Calculated properties

## cubic ordered Ta₀.₅Nb₀.₅W₀.₅Mo₀.₅ in F-43m, #216
DFT-HSE06 results
density of states within about 0.2 eV of the Fermi level: 0.598 states/eV per atom
mean Fermi velocity: 7.819 10⁵ m/s
shear modulus (Hill average): 63.27 GPa
Young's modulus (Hill average): 175.1 GPa
elastic constant C11: 396.6 GPa
elastic constant C12: 179.3 GPa
observed: Ta0.5Nb0.5W0.5Mo0.5 (alloy, Im-3m): Young's modulus = 220 GPa (296 K, static compression test)